Computed values

Experimentally, FeAl (Pm-3m) has an ordered moment of 0 μB (for Fe). r2SCAN predicts that FeAl (iron monoaluminide) in P4/mmm, no. 123 has a largest atomic moment of 2.46 μB, a magnetisation of 0.00 T, a size of the spin polarisation at Fermi level of 0.00 % and a lead of parallel spins over the best other order of -111 meV per magnetic atom.